crystal & space group & case & functional & remark & result & experiment \\
\hline
Pd2In3 & P6_3/mmc, no. 194 & - & PBEsol & - & formation energy -0.4 eV/atom & Pd2In3 (P-3m1): formation enthalpy = -276.2 kJ/mol (powder, 320 K, liquid-tin solution calorimetry) \\
pyrochlore Ca2Ta2O7 & - & -0.5% uniaxial strain along [110] & PBEsol & - & me* 0.69 m₀ & - \\
VCu & P4/mmm, no. 123 & on the lattice of VPt & HSE06 & - & theoretical bandgap energy 0.0 eV & - \\
WMn2 & Fd-3m, no. 227 & - & vdW-DF3-opt1 & - & DOS within ~0.2 eV of EF 1.188 states/eV per atom & - \\
SrCaFePbO6 & F-43m & - & HSE06 & doubtful: it includes the strain energy of another functional's geometry & formation energy -1.8 eV/atom & - \\
scheelite-type BaMoO4 & I4_1/a, no. 88 & - & HSE06 & doubtful & me* 2.16 m₀ & - \\
RbYIn2I6 & R3, no. 146 & - & WC & doubtful: it includes the strain energy of another functional's geometry & formation energy -1.2 eV/atom & - \\
HfZrAg & P4/mmm, no. 123 & - & r2SCAN & - & average volume per atom 21 Å³/atom & - \\
C6H4ClNO & P2_1, no. 4 & at 1 GPa & r²SCAN+D3(BJ) & doubtful & relative volume change -9.953 % & - \\
HfNbAg & I4mm, no. 107 & on the lattice of HfZrAg & MS-PBEl & - & DOS within ~0.2 eV of EF 1.463 states/eV per atom; Fermi-surface average of vF 2.384 10⁵ m/s & - \\
Ta2Hf3CrN6 & C2/m & - & r2SCAN & - & mean bond length between the Hf site and its 6 nearest neighbours 2.284 Å & - \\
Ag7AuGa2Sb & Cm, no. 8 & - & WC & doubtful: it includes the strain energy of another functional's geometry & formation energy 0.0 eV/atom & - \\
MnFeCo2Si2 & Pmc2_1, no. 26 & - & PBEsol & - & average volume per atom 11 Å³/atom & - \\
L12 TaRh3 & - & - & PBEsol & - & formation energy -0.6 eV/atom & - \\
Ru2Co2Ag & I4mm, no. 107 & on the lattice of Ru2Co2Cu & PBEsol & - & c13 293.8 GPa; c33 469.5 GPa; c44 197.1 GPa; largest local magnetic moment (spin contribution) 0.538 μB; VRH Poisson's ratio 0.313; longitudinal sound speed in the polycrystalline material 6.748 km s⁻¹ & - \\
beta-GaSe & P63/mmc & -1% uniaxial strain along [11-20] & HSE06+D3 & - & average volume per atom 25 Å³/atom & unstrained GaSe (P63/mmc): volume = 24.13 Å³/atom (diffraction) \\
ordered BaGeAs0.5P1.5 & C2, no. 5 & +1.6% uniaxial strain along [001] & r2SCAN & - & E(ε) − E(0) 1.581 meV atom⁻¹; σ (uniaxial, tension positive) 1.224 GPa & - \\
ordered ZrGa0.75Al0.25 & Pmm2, no. 25 & - & PBEsol & - & lowest q = 0 optical phonon frequency ν_opt (minus sign if imaginary) 63.11 1/cm & - \\
TaW4Mo5 & P4/mmm & - & MS-PBEl & - & 589 nm reflectivity 56.06 %; real part of the complex refractive index at 589 nm 3.607; optical constant k at λ = 589 nm 3.407; real part of the complex refractive index at 193 nm 1.042; optical constant k at λ = 193 nm 3.362 & - \\
ordered Al0.6In0.4N & Immm, no. 71 & - & rSCAN & - & theoretical minimum direct band gap 2.707 eV & - \\
InNbO4 & P2/c, no. 13 & -2% biaxial strain in the (001) plane & PBEsol & - & theoretical minimum direct band gap 3.485 eV & - \\
LaAg3Sb2 & P-3m1, no. 164 & +3.38% shear strain between [1-100] and [11-20] & SOGGA & - & theoretical bandgap energy 0.0 eV & - \\
ordered PbZnS1.5Te0.5 & R3m, no. 160 & - & r2SCAN & - & formation energy -0.6 eV/atom & - \\
PdCoNi4 & Pmmm & - & SCAN+rVV10 & doubtful: it includes the strain energy of another functional's geometry & formation energy 0.0 eV/atom & - \\
Cd6S2SeTe3 & Cm, no. 8 & -1% biaxial strain in the (001) plane & r2SCAN & - & longest Te–neighbour distance in the first coordination sphere 2.872 Å; (001) out-of-plane strain 1.278 % & - \\
delta-TiH2 & - & +2% uniaxial strain along [110], other dimensions held & r2SCAN & - & lowest q = 0 optical phonon frequency ν_opt (minus sign if imaginary) 1034 1/cm & - \\
GaAl4PAs4 & R3m & +3.38% shear strain between [1-100] and [11-20] & HSE06 & - & theoretical minimum direct band gap 2.158 eV & - \\
Sc8AsP5Te2 & Immm, no. 71 & - & HSE06 & - & average volume per atom 20 Å³/atom & - \\
Mg3Pt2Sn2 & R-3m, no. 166 & - & PBEsol & - & formation energy -0.6 eV/atom & - \\
YZn4Ga & Cmmm, no. 65 & - & PBEsol & - & Debye temperature from elastic constants 345.9 K & - \\
Mg2Al2Se5 & P-3m1, no. 164 & - & TM & - & theoretical bandgap energy 1.6 eV & - \\
LaGe4C4 & P-6m2, no. 187 & - & PET-OMAD-S (machine-learned potential) & - & lowest q = 0 optical phonon frequency ν_opt (minus sign if imaginary) -240.0 1/cm & - \\